Calculated properties

crystal & symmetry & system & functional & cell volume per atom [Å^3/atom] & experiment \\
\hline
Ni2Sn & P63/mmc & - & revTPSS & 13.4 & - \\
NaCl-type AgCl & - & uniaxial [110] strain of -1.5% & MACE-MPA-0+D3(BJ) (machine-learned potential) & 21.1 & unstrained AgCl (Fm-3m): volume = 21.33 Å³/atom (diffraction) \\
Au4PbSiP4 & Amm2 & - & PET-OMAD-S (machine-learned potential) & 19.8 & - \\
15R-SiC & R3m & -1.5% (0001) biaxial strain & Tersoff (force field) & 10.1 & unstrained SiC (P3m1): volume = 10.34 Å³/atom (diffraction) \\
orthorhombic NiGe & - & - & PET-MAD-S 1.6 (machine-learned potential) & 13.3 & volume = 13.40 Å³/atom (diffraction) \\
GaVC2 & P3m1 & - & GGA-PBE & 12.2 & - \\
TaRhCo2 & P4/mmm & - & GGA-PBE & 13.0 & - \\
NaAsF4 & Cmmm & - & PET-MAD-S 1.6 (machine-learned potential) & 14.1 & - \\
In3PAs2 & I-4m2 & - & SevenNet-l3i5 (machine-learned potential) & 28.6 & - \\
Ru2Ge3 & P-4c2 & +0.75% biaxial strain in the (001) plane & LDA & 14.9 & unstrained Ru2Ge3 (P-4c2): volume = 14.76 Å³/atom (diffraction) \\
GaVO4 & Cmmm & - & SevenNet-l3i5 (machine-learned potential) & 10.3 & - \\
CsHSO4 & P21/c & - & SevenNet-0 (machine-learned potential) & 17.5 & volume = 16.34 Å³/atom (diffraction) \\